First-principles data

chalcopyrite zinc germanium phosphide [#122]
functional: r2SCAN+rVV10
lattice contribution to the thermal conductivity along a at 300 K (Boltzmann transport, r2SCAN functional): 44.08 W/m·K
phonon thermal conductivity along b at 300 K from r²SCAN Boltzmann transport calculations: 44.08 W/m·K
r2SCAN BTE lattice thermal conductivity along c at 300 K: 42.47 W/m·K
thermal-conductivity-weighted median phonon mean free path at 300 K from r2SCAN BTE calculations: 495.5 nm
mean κ$_{lat}$ at 300 K with no phonon–isotope scattering (r2SCAN phonon BTE): 47.72 W/m·K
relative weight of four-phonon processes in the scattering of heat-conducting phonons at 300 K (r2SCAN Boltzmann transport): 9.4 %
observed: thermal conductivity 35 W/(m K) (in the basal plane, 300 K), thermal conductivity 36 W/(m K) (chalcopyrite, single crystal, along c)

CdSeTeZn [#160]
functional: r²SCAN
lattice contribution to the thermal conductivity along a at 300 K (Boltzmann transport, r2SCAN functional): 7.25 W/m·K
phonon thermal conductivity along b at 300 K from r²SCAN Boltzmann transport calculations: 7.25 W/m·K
r2SCAN BTE lattice thermal conductivity along c at 300 K: 6.41 W/m·K
thermal-conductivity-weighted median phonon mean free path at 300 K from r2SCAN BTE calculations: 104.4 nm
mean κ$_{lat}$ at 300 K with no phonon–isotope scattering (r2SCAN phonon BTE): 7.11 W/m·K
relative weight of four-phonon processes in the scattering of heat-conducting phonons at 300 K (r2SCAN Boltzmann transport): 18.6 %

La$_{3}$O$_{12}$Sc$_{5}$ [#230]
functional: r²SCAN
lattice contribution to the thermal conductivity along a at 300 K (Boltzmann transport, r2SCAN functional): 3.76 W/m·K
phonon thermal conductivity along b at 300 K from r²SCAN Boltzmann transport calculations: 3.76 W/m·K
r2SCAN BTE lattice thermal conductivity along c at 300 K: 3.76 W/m·K
thermal-conductivity-weighted median phonon mean free path at 300 K from r2SCAN BTE calculations: 77.6 nm
mean κ$_{lat}$ at 300 K with no phonon–isotope scattering (r2SCAN phonon BTE): 3.78 W/m·K
relative weight of four-phonon processes in the scattering of heat-conducting phonons at 300 K (r2SCAN Boltzmann transport): 4.2 %

CdMg$_{3}$Se$_{4}$ [#215]
functional: r2SCAN+rVV10
lattice contribution to the thermal conductivity along a at 300 K (Boltzmann transport, r2SCAN functional): 8.50 W/m·K
phonon thermal conductivity along b at 300 K from r²SCAN Boltzmann transport calculations: 8.50 W/m·K
r2SCAN BTE lattice thermal conductivity along c at 300 K: 8.50 W/m·K
thermal-conductivity-weighted median phonon mean free path at 300 K from r2SCAN BTE calculations: 92.7 nm
mean κ$_{lat}$ at 300 K with no phonon–isotope scattering (r2SCAN phonon BTE): 8.86 W/m·K
relative weight of four-phonon processes in the scattering of heat-conducting phonons at 300 K (r2SCAN Boltzmann transport): 17.0 %

GePtTe [#198]
functional: r²SCAN
lattice contribution to the thermal conductivity along a at 300 K (Boltzmann transport, r2SCAN functional): 14.55 W/m·K
phonon thermal conductivity along b at 300 K from r²SCAN Boltzmann transport calculations: 14.55 W/m·K
r2SCAN BTE lattice thermal conductivity along c at 300 K: 14.55 W/m·K
thermal-conductivity-weighted median phonon mean free path at 300 K from r2SCAN BTE calculations: 100.5 nm
mean κ$_{lat}$ at 300 K with no phonon–isotope scattering (r2SCAN phonon BTE): 14.93 W/m·K
relative weight of four-phonon processes in the scattering of heat-conducting phonons at 300 K (r2SCAN Boltzmann transport): 2.7 %

Cd$_{4}$SeTe$_{3}$ [#25]
functional: r2SCAN+rVV10
lattice contribution to the thermal conductivity along a at 300 K (Boltzmann transport, r2SCAN functional): 3.88 W/m·K
phonon thermal conductivity along b at 300 K from r²SCAN Boltzmann transport calculations: 3.54 W/m·K
r2SCAN BTE lattice thermal conductivity along c at 300 K: 3.79 W/m·K
thermal-conductivity-weighted median phonon mean free path at 300 K from r2SCAN BTE calculations: 142.8 nm
mean κ$_{lat}$ at 300 K with no phonon–isotope scattering (r2SCAN phonon BTE): 3.77 W/m·K
relative weight of four-phonon processes in the scattering of heat-conducting phonons at 300 K (r2SCAN Boltzmann transport): 29.5 %

CaMg2Sb2 [P-3m1]
functional: r²SCAN
lattice contribution to the thermal conductivity along a at 300 K (Boltzmann transport, r2SCAN functional): 5.58 W/m·K
phonon thermal conductivity along b at 300 K from r²SCAN Boltzmann transport calculations: 5.58 W/m·K
r2SCAN BTE lattice thermal conductivity along c at 300 K: 4.87 W/m·K
thermal-conductivity-weighted median phonon mean free path at 300 K from r2SCAN BTE calculations: 46.0 nm
mean κ$_{lat}$ at 300 K with no phonon–isotope scattering (r2SCAN phonon BTE): 5.41 W/m·K
relative weight of four-phonon processes in the scattering of heat-conducting phonons at 300 K (r2SCAN Boltzmann transport): 7.0 %
observed: thermal conductivity 4.55 W/(m K) (polycrystal, 295 K, laser flash)

Bi$_{2}$CaMg$_{2}$ [#164]
functional: r²SCAN
lattice contribution to the thermal conductivity along a at 300 K (Boltzmann transport, r2SCAN functional): 4.65 W/m·K
phonon thermal conductivity along b at 300 K from r²SCAN Boltzmann transport calculations: 4.65 W/m·K
r2SCAN BTE lattice thermal conductivity along c at 300 K: 4.87 W/m·K
thermal-conductivity-weighted median phonon mean free path at 300 K from r2SCAN BTE calculations: 64.7 nm
mean κ$_{lat}$ at 300 K with no phonon–isotope scattering (r2SCAN phonon BTE): 4.76 W/m·K
relative weight of four-phonon processes in the scattering of heat-conducting phonons at 300 K (r2SCAN Boltzmann transport): 12.1 %
observed: thermal conductivity 2.9 W/(m K) (polycrystal, 302 K, less the electrons' part)

cassiterite (tin dioxide)
functional: r²SCAN
lattice contribution to the thermal conductivity along a at 300 K (Boltzmann transport, r2SCAN functional): 39.22 W/m·K
phonon thermal conductivity along b at 300 K from r²SCAN Boltzmann transport calculations: 39.22 W/m·K
r2SCAN BTE lattice thermal conductivity along c at 300 K: 59.92 W/m·K
thermal-conductivity-weighted median phonon mean free path at 300 K from r2SCAN BTE calculations: 80.4 nm
mean κ$_{lat}$ at 300 K with no phonon–isotope scattering (r2SCAN phonon BTE): 48.75 W/m·K
relative weight of four-phonon processes in the scattering of heat-conducting phonons at 300 K (r2SCAN Boltzmann transport): 3.8 %
observed: thermal conductivity 55 W/(m K) (rutile, in the basal plane), thermal conductivity 51.4 W/(m K) (tetragonal, single crystal, along c, 298 K, laser flash)

Be$_{2}$Te$_{3}$Zn [#9]
functional: r²SCAN
lattice contribution to the thermal conductivity along a at 300 K (Boltzmann transport, r2SCAN functional): 18.12 W/m·K
phonon thermal conductivity along b at 300 K from r²SCAN Boltzmann transport calculations: 16.06 W/m·K
r2SCAN BTE lattice thermal conductivity along c at 300 K: 17.89 W/m·K
thermal-conductivity-weighted median phonon mean free path at 300 K from r2SCAN BTE calculations: 210.3 nm
mean κ$_{lat}$ at 300 K with no phonon–isotope scattering (r2SCAN phonon BTE): 18.85 W/m·K
relative weight of four-phonon processes in the scattering of heat-conducting phonons at 300 K (r2SCAN Boltzmann transport): 7.2 %

Mg2ZnP2 [P3m1]
functional: r2SCAN+rVV10
lattice contribution to the thermal conductivity along a at 300 K (Boltzmann transport, r2SCAN functional): 2.53 W/m·K
phonon thermal conductivity along b at 300 K from r²SCAN Boltzmann transport calculations: 2.53 W/m·K
r2SCAN BTE lattice thermal conductivity along c at 300 K: 1.53 W/m·K
thermal-conductivity-weighted median phonon mean free path at 300 K from r2SCAN BTE calculations: 14.0 nm
mean κ$_{lat}$ at 300 K with no phonon–isotope scattering (r2SCAN phonon BTE): 2.22 W/m·K
relative weight of four-phonon processes in the scattering of heat-conducting phonons at 300 K (r2SCAN Boltzmann transport): 10.7 %

barium tritelluride (BaTe$_{3}$) [#113]
functional: r²SCAN
lattice contribution to the thermal conductivity along a at 300 K (Boltzmann transport, r2SCAN functional): 0.59 W/m·K
phonon thermal conductivity along b at 300 K from r²SCAN Boltzmann transport calculations: 0.59 W/m·K
r2SCAN BTE lattice thermal conductivity along c at 300 K: 0.69 W/m·K
thermal-conductivity-weighted median phonon mean free path at 300 K from r2SCAN BTE calculations: 7.1 nm
mean κ$_{lat}$ at 300 K with no phonon–isotope scattering (r2SCAN phonon BTE): 0.62 W/m·K
relative weight of four-phonon processes in the scattering of heat-conducting phonons at 300 K (r2SCAN Boltzmann transport): 10.1 %

CuHgSe$_{2}$ [#122]
functional: r²SCAN
remark: without scattering by electrons; metallic, and in good metals electrons carry most of the heat; the lattice part leaves out scattering by electrons, so may be too high
lattice contribution to the thermal conductivity along a at 300 K (Boltzmann transport, r2SCAN functional): 1.49 W/m·K
phonon thermal conductivity along b at 300 K from r²SCAN Boltzmann transport calculations: 1.49 W/m·K
r2SCAN BTE lattice thermal conductivity along c at 300 K: 1.60 W/m·K
mean κ$_{lat}$ at 300 K with no phonon–isotope scattering (r2SCAN phonon BTE): 1.53 W/m·K
r2SCAN-BTE phonon thermal conductivity at 300 K, maximised over all directions: 1.60 W/m·K

Hf$_{3}$MoN$_{6}$ [#36]
functional: r²SCAN
lattice contribution to the thermal conductivity along a at 300 K (Boltzmann transport, r2SCAN functional): 6.79 W/m·K
phonon thermal conductivity along b at 300 K from r²SCAN Boltzmann transport calculations: 4.35 W/m·K
r2SCAN BTE lattice thermal conductivity along c at 300 K: 7.32 W/m·K
thermal-conductivity-weighted median phonon mean free path at 300 K from r2SCAN BTE calculations: 46.0 nm
mean κ$_{lat}$ at 300 K with no phonon–isotope scattering (r2SCAN phonon BTE): 6.18 W/m·K
relative weight of four-phonon processes in the scattering of heat-conducting phonons at 300 K (r2SCAN Boltzmann transport): 4.5 %

ZnAlPSe [R3m]
functional: r2SCAN+rVV10
lattice contribution to the thermal conductivity along a at 300 K (Boltzmann transport, r2SCAN functional): 27.22 W/m·K
phonon thermal conductivity along b at 300 K from r²SCAN Boltzmann transport calculations: 27.22 W/m·K
r2SCAN BTE lattice thermal conductivity along c at 300 K: 20.96 W/m·K
thermal-conductivity-weighted median phonon mean free path at 300 K from r2SCAN BTE calculations: 128.9 nm
mean κ$_{lat}$ at 300 K with no phonon–isotope scattering (r2SCAN phonon BTE): 26.63 W/m·K
relative weight of four-phonon processes in the scattering of heat-conducting phonons at 300 K (r2SCAN Boltzmann transport): 12.2 %

chalcopyrite silver aluminum telluride
functional: r²SCAN
lattice contribution to the thermal conductivity along a at 300 K (Boltzmann transport, r2SCAN functional): 1.66 W/m·K
phonon thermal conductivity along b at 300 K from r²SCAN Boltzmann transport calculations: 1.66 W/m·K
r2SCAN BTE lattice thermal conductivity along c at 300 K: 1.58 W/m·K
thermal-conductivity-weighted median phonon mean free path at 300 K from r2SCAN BTE calculations: 67.5 nm
mean κ$_{lat}$ at 300 K with no phonon–isotope scattering (r2SCAN phonon BTE): 1.64 W/m·K
relative weight of four-phonon processes in the scattering of heat-conducting phonons at 300 K (r2SCAN Boltzmann transport): 24.0 %